According to GGA-PBE, Mo4NiP (#124) has a largest on-site spin moment of 0.220 μB.

Experimentally, MnGeO3 (orthopyroxene (enstatite type), Pbca) at ambient pressure has an ordered moment of 4.37 μB (for Mn, 1.1 K, first Mn sublattice, neutron diffraction). At the r²SCAN level, MnGeO3 (manganese metagermanate) (#161) (P = 10 GPa) (remark: not the ground state) shows a largest on-site spin moment of 4.521 μB.

At the PBE+U level, LiFeC2O6 (#155) (uniaxial strain ∥ [0001]: -1.5%) shows a largest on-site spin moment of 4.219 μB.

At the rSCAN level, CoSnS3 (#161) (ferromagnetic) shows a largest on-site spin moment of 1.117 μB.

According to r2SCAN+rVV10, HfTi2VO8 (Imm2) has a largest on-site spin moment of 0.989 μB.

According to PBE+U, Mg2GeCrO5 (#129) has a largest on-site spin moment of 3.710 μB.

According to PBE+U, PbCoF5 (#14) has a largest on-site spin moment of 3.240 μB.

In the lab, unstrained CrI2 (Cmc21) shows an ordered moment of 2.95 μB (for Cr, 8 K, time-of-flight neutron powder diffraction). At the PBE+D3(BJ) level, CrI2 (chromous iodide) (#4) (uniaxial strain ∥ [100]: -1%) shows a largest on-site spin moment of 3.381 μB, a strain energy per atom of 0.633 meV atom⁻¹ and a uniaxial tensile stress (negative in compression) of -0.581 GPa.

Experimentally, Ba2MnTeO6 (Fm-3m) has an ordered moment of 4.34 μB (for Mn, 2.1 K, neutron powder diffraction). According to PBE+U, Ba2MnTeO6 (#139) has a largest on-site spin moment of 4.570 μB.

When unstrained MnS (α, Fm-3m) is measured, the ordered moment is 5 μB (for Mn, low temperature, neutron diffraction). At the HSE03 level, MnS (manganous sulfide) (#194) (uniaxial strain ∥ [11-20]: -0.8%) shows a largest on-site spin moment of 4.275 μB.

At the GGA-PBE level, EuPd2As2 (#123) shows a largest on-site spin moment of 6.743 μB.

At the PBE+U level, Sr4Mn6O18I (I23) shows a largest on-site spin moment of 3.150 μB.

According to r²SCAN, Hf2TiNbO8 (P1) has a largest on-site spin moment of 0.586 μB.

In the lab, Sc2MnSe4 (Fd-3m) shows an ordered moment of 3.57 μB (for Mn, 1.25 K, neutron powder diffraction). At the GGA-PBE level, Sc2MnSe4 (Fd-3m) shows a largest on-site spin moment of 4.148 μB.

At the PBE+U level, Ge2Mn3O8 (#14) shows a largest on-site spin moment of 4.600 μB.

At the r²SCAN level, SrFe2Si2O8 (#147) shows a largest on-site spin moment of 4.080 μB.

At the r²SCAN level, KZnCoF6 (C2/m) shows a largest on-site spin moment of 3.210 μB.

According to PBE+U, SrAgCrF6 (#163) has a largest on-site spin moment of 2.920 μB.

At the GGA-PBE level, MnB12CAs (#46) shows a largest on-site spin moment of 3.560 μB.

According to PBE+U, LiCoPtO4 (#74) has a largest on-site spin moment of 0.000 μB.

In experiments on La2TiNiO6 (P21/c), the ordered moment is 2.05 μB (for Ni, 1.5 K, neutron powder diffraction). At the r²SCAN level, La2TiNiO6 (#123) (remark: doubtful) shows a largest on-site spin moment of 1.575 μB.

According to GGA-PBEsol, La2TiVO6 (#225) (remark: doubtful: two programs disagree under PBEsol) has a largest on-site spin moment of 1.036 μB.

At the PBE+U level, Cu2Fe2O3 (#141) shows a largest on-site spin moment of 3.730 μB.

At the r²SCAN level, K2Co3SnF12 (#166) shows a largest on-site spin moment of 2.750 μB.

According to GGA-PBE, Na3VSb2Cl2 (#42) has a largest on-site spin moment of 1.977 μB.

According to PBE+U, MnCo2Zn7O10 (#156) has a largest on-site spin moment of 4.540 μB.

At the r²SCAN level, CoTiF6 (Fm-3m) (-4.5% biaxial strain in the (001) plane, other dimensions held) (remark: not the ground state) shows a largest on-site spin moment of 2.551 μB and an average of the two in-plane principal stresses (tension taken as positive) of -16.69 GPa.

At the PBE+U level, CuV2O4 (P-1) shows a largest on-site spin moment of 1.850 μB.

According to GGA-PBE, CdMnO2 (C2/m) (+0.8% uniaxial strain along [100]) has a largest on-site spin moment of 4.360 μB, a strain energy per atom of 0.190 meV atom⁻¹ and a uniaxial tensile stress (negative in compression) of 0.755 GPa.

At the optB88-vdW level, Mn2NiO3 (#164) shows a largest on-site spin moment of 4.223 μB.

According to GGA-PBEsol, CrMoN2 (#156) (remark: doubtful) has a largest on-site spin moment of 1.595 μB.

According to GGA-PBEsol, CoCaCr4O8 (F-43m) (remark: not the ground state) has a largest on-site spin moment of 2.853 μB.